Calculated properties

compound, symmetry, case, functional, remark, result, expt.
MgAgCrF6, P321, -, r2SCAN meta-GGA, -, largest spin moment on one atom 2.860 μB, -
cubic perovskite KMnF3, No. 221, AFM stacking of FM (110) layers, GGA-PBEsol, -, largest spin moment on one atom 4.092 μB; energy relative to the ferromagnetic start -60.67 meV per Mn atom, "KMnF3 (perovskite, Pm-3m): ordered moment = 5 μB (for Mn)"
Gd2Fe15Pt2B3, No. 166, -, PBE+U, -, largest spin moment on one atom 7.040 μB, -
CaCoSi2O6, C2/c, +1% uniaxial strain along [010], PBEsol+U, -, largest spin moment on one atom 2.658 μB, "CaCoSi2O6 (C2/c): ordered moment = 3.3 μB (for Co, give or take 0.15, by neutron diffraction, on a powder)"
VF2, P42/mnm, +1% biaxial strain in the (001) plane, r2SCAN0, -, largest spin moment on one atom 2.739 μB, -
lithium niobate-type TiFeO3, -, under biaxial strain of +1.5% in the (0001) plane, GGA-PBEsol, -, "largest spin moment on one atom 3.607 μB; energy relative to the unstrained cell 4.419 meV/atom; mean in-plane stress, positive in tension 4.826 GPa", "unstrained TiFeO3 (ilmenite, R-3): ordered moment = 4 μB (for Fe)"
ZnCr2O4, Fd-3m, spins alternating (001) planes, GGA-PBEsol, -, largest spin moment on one atom 2.288 μB; energy relative to the ferromagnetic start -77.21 meV per Cr atom, -
NiHI, No. 194, same cell size and shape as VHI, GGA-PBE, -, largest spin moment on one atom 0.000 μB, -
MnTe, No. 194, "ε_[11-20] = -2%, uniaxial", GGA-PBEsol, not the ground state, "largest spin moment on one atom 3.450 μB; energy relative to the unstrained cell 1.597 meV/atom; uniaxial stress, positive in tension -1.156 GPa", "MnTe (P63/mmc): ordered moment = 4.62 μB (for Mn, at 2 K, by neutron diffraction, on a single crystal)"
rhodochrosite (MnCO3), -, -, GGA-PBE, not the ground state, largest spin moment on one atom 4.243 μB, "ordered moment = 5 μB (calcite, for Mn)"
MnB4, No. 71, AFM stacking of FM (001) layers, GGA-PBE, -, largest spin moment on one atom 0.611 μB, -
CuAlCr4S8, No. 216, under biaxial strain of -0.75% in the (001) plane, GGA-PBE, -, "largest spin moment on one atom 2.656 μB; energy relative to the unstrained cell 0.910 meV/atom; mean in-plane stress, positive in tension -1.100 GPa", "unstrained CuAlCr4S8 (F-43m): ordered moment = 2.2 μB (for Cr, 2 K, powder neutron diffraction)"
MnFeP2O6, -, sheet, GGA-PBEsol, doubtful, largest spin moment on one atom 4.121 μB, -
La2FeAlO6, P4/mmm, at 20 GPa, r2SCAN meta-GGA, doubtful, largest spin moment on one atom 2.149 μB, -
Na2VAlO4, No. 12, FM state, HSE03, -, largest spin moment on one atom 1.556 μB, -
NbZrCrN3, No. 107, -, GGA-PBE, "not the ground state; doubtful: differences from other cells or methods may come from unequal k-meshes, smearings or other settings", largest spin moment on one atom 2.183 μB, -
MgMn2O4, No. 88, -, GGA-PBEsol, not the ground state, largest spin moment on one atom 3.619 μB, -
MnAsO2F2, No. 15, -, r2SCAN meta-GGA, -, largest spin moment on one atom 3.790 μB, -
NiClI, -, sheet, LDA+U, -, largest spin moment on one atom 1.525 μB, -
Ba2FeMoO6, No. 123, "33% unlike-species pairs, P4/mmm ordering", HSEsol, -, largest spin moment on one atom 4.164 μB, "Ba2FeMoO6 (Fm-3m): ordered moment = 4.1 μB (for Fe, 10 K, neutron powder diffraction)"
CdMnS2, Cm, -, mBJ, -, largest spin moment on one atom 4.455 μB, -
CuCo2O4 spinel, -, -, DFT-LDA, -, largest spin moment on one atom 0.242 μB, -
ZrCuSiAs-type LaMnAsO, -, pressurized to 4 GPa, DFT-LDA, -, largest spin moment on one atom 3.840 μB, "LaMnAsO (tetragonal, P4/nmm) at ambient pressure: ordered moment = 3.34 μB (powder, for Mn, 2 K, neutron diffraction)"
CoCu3SnP10, No. 160, -, GGA-PBE, -, largest spin moment on one atom 0.810 μB, -
Pb2FeTaO6, Fm-3m, +1% uniaxial strain along [111], r2SCAN0, not the ground state, largest spin moment on one atom 4.316 μB, "unstrained Pb2FeTaO6 (alloy, R3m): ordered moment = 3.08 μB (for Fe, 10 K, neutron powder diffraction)"
FeCoSi2, No. 4, -, DFT-LDA, -, largest spin moment on one atom 0.645 μB, -
MgEu5Sb3, P63/mcm, -, PBE+U, -, largest spin moment on one atom 6.820 μB, -
cubic double perovskite Sr2NiMoO6, -, pressurized to 4.5 GPa, GGA-PBEsol, -, largest spin moment on one atom 1.592 μB, "Sr2NiMoO6 (I4/m) at ambient pressure: ordered moment = 1.92 μB (for Ni, 2 K, neutron powder diffraction)"
FeCl2, No. 12, "+3% biaxial strain in (001), no Poisson relaxation", rev-vdW-DF2, not the ground state, "largest spin moment on one atom 3.467 μB; energy relative to the unstrained cell 9.202 meV/atom; mean in-plane stress, positive in tension 2.507 GPa", "unstrained FeCl2 (R-3m): ordered moment = 4.5 μB (for Fe, neutron diffraction)"
TlCrSe2O8, C2/m, -, PBE+U, -, largest spin moment on one atom 2.920 μB, -
NiMn2SnO6, No. 146, under biaxial strain of -1.5% in the (0001) plane, HSE03, -, largest spin moment on one atom 4.226 μB, -
Cs2NaCoF6, Fm-3m, -, HSE06 hybrid DFT, -, largest spin moment on one atom 3.279 μB, -